crystal  symmetry  case  experiment  method  remark  result
MnP-type tungsten phosphide  -  under uniaxial strain of +1.5% in the [010] direction  -  DFT (PBEsol)  -  density of states within about 0.2 eV of the Fermi level 0.396 states/eV per atom; energy relative to the unstrained cell 2.536 meV/atom; uniaxial stress, positive in tension 3.814 GPa
C8H24Cl2CuN4O8  P-1  -  -  rVV10  -  largest spin moment on one atom 0.539 μB
Mo3Pt5  Pmm2  +3.6% uniaxial strain along [100]  -  r2SCAN+D3(BJ)+SOC  -  density of states within about 0.2 eV of the Fermi level 0.808 states/eV per atom
Al2In4NAs5  P3m1, No. 156  -2% (0001) biaxial strain  -  N12  -  volume 23.1 Å³ per atom
indium antimonide  P4_2/mnm, No. 136  -  InSb (F-43m): volume = 33.98 Å³/atom (diffraction)  DFT (PBEsol)  -  volume 36.7 Å³ per atom
carbon dioxide  P4_2/mnm, No. 136  P = 2 GPa  -  r2SCAN+D3(BJ)  -  lowest optical phonon at the zone centre (negative if imaginary) 129.0 cm⁻¹
ScFeSi  Pnma  -  -  PET-OMat-S (machine-learned potential)  -  volume 14.7 Å³ per atom
ScYCSe  P6_3mc, No. 186  -  -  HSE06 hybrid DFT  -  lowest optical phonon at the zone centre (negative if imaginary) 82.14 cm⁻¹
Mg3Sn4GeO8  Pm  at 3 GPa  -  r2SCAN0  -  theoretical band gap 1.61 eV
Ga2In3N5  I-4m2, No. 119  -  -  HSE06 hybrid DFT  -  theoretical smallest direct gap 1.115 eV
YIn2AlP4  I4/mmm  -  -  PET-MAD-S 1.6 (machine-learned potential)  -  energy of formation -0.52 eV per atom
InZr2N MAX phase  -  under uniaxial strain of -0.5% in the [0001] direction  unstrained InZr2N (MAX phase, P63/mmc): a = 3.27, c = 14.83 Å; unstrained InZr2N (P63/mmc): density = 7.53 g/cm³ (theoretical density from lattice parameters)  r2SCAN meta-GGA  -  lattice constant a 3.298 Å; lattice constant c 14.82 Å; density 7.405 g/cm³; mean distance to the nearest neighbour 2.483 Å; shortest distance from Zr to its first shell of neighbours 2.274 Å; longest distance from Zr to its first shell of neighbours 2.274 Å
CoCrGe  P-62m, No. 189  -  -  DFT (PBEsol)  -  bulk modulus 190 GPa
TaW2Pt  Fm-3m  -  -  PET-OMat-S (machine-learned potential)  -  shear modulus (Hill average) 42.22 GPa; Young's modulus (Hill average) 119.6 GPa; elastic constant C11 241.4 GPa; elastic constant C12 237.7 GPa; elastic constant C44 131.8 GPa; Poisson's ratio (Hill average) 0.417
Al2CuRuCo  P4mm, No. 99  [001], [100] shear strain component = +1.8%  -  r2SCAN meta-GGA  -  density of states within about 0.2 eV of the Fermi level 0.661 states/eV per atom; energy relative to the unstrained cell 1.705 meV/atom; shear stress 2.468 GPa
HgZn3S4  Amm2  Imm2 order  -  DFT (PBEsol)  -  energy of formation -0.63 eV per atom
NaBrF2  R-3m  -3.6% biaxial strain in the (0001) plane  -  rMS-RPBEl  -  volume 19.7 Å³ per atom
NbTaAl2O8  Pnc2, No. 30  P = 12 GPa  -  r2SCAN meta-GGA  doubtful  mean electron mass 1.03 electron masses
NaSn2As2  R-3m  +1.5% uniaxial strain along [1-100]  unstrained NaSn2As2 (trigonal layered, SnAs bilayers, R-3m): a = 4.004, c = 27.594 Å (hexagonal setting, powder XRD)  DFT (PBEsol)  -  lattice constant a 4.041 Å; lattice constant c 27.47 Å; density 5.320 g/cm³; mean distance to the nearest neighbour 2.765 Å; shortest distance from Sn to its first shell of neighbours 2.687 Å; longest distance from Sn to its first shell of neighbours 2.696 Å
Cu5Zn4Ga  P4/mmm  on the lattice of Cu5Zn4Sn  -  r2SCAN meta-GGA  -  mean distance to the nearest neighbour 2.597 Å; mean distance from the Ga site to its 14 nearest neighbours 2.793 Å
Rh2O3(II)-type ferric oxide  Pbcn, No. 60  uniaxially strained by +1% along [100], zero transverse strain  unstrained Fe2O3 (γ (maghemite), cubic): saturation moment per atom = 0.48 μB  HSE06 hybrid DFT  -  net moment 2.00 μB per atom
In4NPSb2  R3m  +3% biaxial strain in the (0001) plane  -  r2SCAN meta-GGA  -  strain normal to the (0001) plane -1.829 %
Ni2GeO4  Fd-3m  -1.5% uniaxial strain along [110]  -  vdW-DF2  -  volume 10.8 Å³ per atom
Au2Se  P-3m1, No. 164  -  -  MACE-MPA-0 (machine-learned potential)  -  volume 20.6 Å³ per atom
W2CrTe4Se2  P3m1  spins alternating (10-10) planes  -  r2SCAN+rVV10  -  volume 23.8 Å³ per atom
W2SSe3  Pmm2  -  -  HSE06 hybrid DFT  -  theoretical band gap 1.32 eV
Ga2Hf3  P4/mbm, No. 127  -  -  SevenNet-l3i5 (machine-learned potential)  without LO-TO splitting  top optical phonon 257 cm⁻¹
AgBC4As4  P-43m, No. 215  -  -  r2SCAN meta-GGA  -  volume 30.7 Å³ per atom
HfSSe  C2/m  -  -  mBEEF  -  theoretical smallest direct gap 1.145 eV
Ag6Co  R-3m, No. 166  -  -  PET-OMat-S (machine-learned potential)  -  volume 17.1 Å³ per atom
SnPb4Se3Te2  R3m, No. 160  +0.75% (11-20) biaxial strain  -  GFN1-xTB (tight binding)  -  energy relative to the unstrained cell 1.612 meV/atom; mean in-plane stress, positive in tension 1.251 GPa
BiZrEr  P4/nmm, No. 129  -  -  r2SCAN meta-GGA  -  energy of formation -0.62 eV per atom